Within SevenNet-l3i5 (machine-learned potential), monoclinic GdAlO3 (C2/m, #12) (remark: without LO-TO splitting) is found to have a highest Γ-point phonon frequency of 758 cm-1.
rhombohedral Li8PbO6 (R-3, #148) was studied in DFT (PBE) (remark: without LO-TO splitting), where its highest Γ-point phonon frequency equals 591 cm-1.
Within SevenNet-l3i5+D3(BJ) (machine-learned potential), hexagonal Cu2InGaO4 (P-6m2, #187) (uniaxial strain ∥ [0001]: -0.75%) (remark: without LO-TO splitting) is found to have a highest Γ-point phonon frequency of 722 cm-1.
Within MACE-MPA-0 (machine-learned potential), Ir2NiSi6 (Immm) (remark: without LO-TO splitting) is found to have a highest Γ-point phonon frequency of 354 cm-1.
cubic Laves phase ZrZn2 was studied in MACE-MPA-0 (machine-learned potential) (remark: without LO-TO splitting), where its highest Γ-point phonon frequency equals 190 cm-1.
cubic WO3 (Pm-3m, #221) (biaxial ε∥ = +1.5%, (001) plane) was studied in PET-OMat-S (machine-learned potential) (remark: without LO-TO splitting), where its highest Γ-point phonon frequency equals 632 cm-1.
Within PET-OMAD-S (machine-learned potential), high tridymite (SiO2) (uniaxial strain ∥ [0001]: +0.8%) (remark: without LO-TO splitting) is found to have a highest Γ-point phonon frequency of 1221 cm-1. Measurements on unstrained SiO2 (P42/mnm) find a highest zone-centre phonon of 966.2 cm⁻¹ (Raman).
monoclinic PtRu3GeSi3 (Pm, #6) was studied in MACE-MPA-0 (machine-learned potential) (remark: without LO-TO splitting), where its highest Γ-point phonon frequency equals 372 cm-1.
α-Li2O was studied in PBE+D3 (remark: without LO-TO splitting), where its highest Γ-point phonon frequency equals 551 cm-1. When Li2O (Fm-3m) is measured, the highest zone-centre phonon is 520 cm⁻¹ (antifluorite, powder, Raman spectroscopy).
Within PET-OMAD-S (machine-learned potential), K2NiF4-type Ba2ZrS4 (biaxial ε∥ = +1%, (001) plane) (remark: without LO-TO splitting) is found to have a highest Γ-point phonon frequency of 343 cm-1.
lonsdaleite Ge (biaxial ε∥ = +0.75%, (0001) plane) was studied in DFT (PBE) (remark: without LO-TO splitting), where its highest Γ-point phonon frequency equals 274 cm-1. Measurements on unstrained Ge (4-layer polytype, P63/mmc) find a highest zone-centre phonon of 299 cm⁻¹ (powder, Raman).
trigonal Pt3Ni5Si4 (P3m1, #156) was studied in PET-OMat-S (machine-learned potential) (remark: without LO-TO splitting), where its highest Γ-point phonon frequency equals 374 cm-1.
NiAs-type MgTe (P63/mmc) (+2% biaxial strain in the (10-10) plane) was studied in revPBE (remark: without LO-TO splitting), where its highest Γ-point phonon frequency equals 283 cm-1.
Within DFT (PBE), NaYS2 (R-3m) (remark: without LO-TO splitting) is found to have a highest Γ-point phonon frequency of 268 cm-1. Measurements on it find a highest zone-centre phonon of 279 cm⁻¹ (powder, Raman).
L10 PtZn was studied in DFT (PBE) (remark: without LO-TO splitting), where its highest Γ-point phonon frequency equals 192 cm-1.
A-type Y2O3 (P-3m1, #164) ([11-20]–[0001] shear strain: +4.5%) was studied in DFT (PBEsol) (remark: without LO-TO splitting), where its highest Γ-point phonon frequency equals 516 cm-1. Measurements on unstrained Y2O3 (Ia-3) find a highest zone-centre phonon of 592 cm⁻¹ (powder, Raman).
tetragonal Li2SrGeS4 (I-42m, #121) (biaxial ε∥ = +0.8%, (001) plane) was studied in DFT-LDA (remark: without LO-TO splitting), where its highest Γ-point phonon frequency equals 393 cm-1.
Within MACE-MPA-0 (machine-learned potential), rhombohedral Mn2Co4GaSi (R-3m, #166) (remark: without LO-TO splitting) is found to have a highest Γ-point phonon frequency of 324 cm-1.
Within MACE-MPA-0 (machine-learned potential), trigonal HfMoN2 (P-3m1, #164) (remark: without LO-TO splitting) is found to have a highest Γ-point phonon frequency of 471 cm-1.
Hf4ZrN5 (R-3m) was studied in PET-OMat-S (machine-learned potential) (remark: without LO-TO splitting), where its highest Γ-point phonon frequency equals 513 cm-1.
trigonal Ga3AlAs4 (P3m1, #156) (uniaxial strain ∥ [0001]: +2.4%) was studied in r2SCAN meta-GGA (remark: without LO-TO splitting), where its highest Γ-point phonon frequency equals 359 cm-1.
Within MACE-MPA-0+D3(BJ) (machine-learned potential), rhombohedral Al4P2AsSb (R3m, #160) (remark: without LO-TO splitting) is found to have a highest Γ-point phonon frequency of 459 cm-1.
Within DFT (PBEsol), WMoS6 (Amm2) (remark: without LO-TO splitting) is found to have a highest Γ-point phonon frequency of 536 cm-1.
cubic Mg3Zn3P4 (P-43m, #215) was studied in PET-OMat-S (machine-learned potential) (remark: without LO-TO splitting), where its highest Γ-point phonon frequency equals 304 cm-1.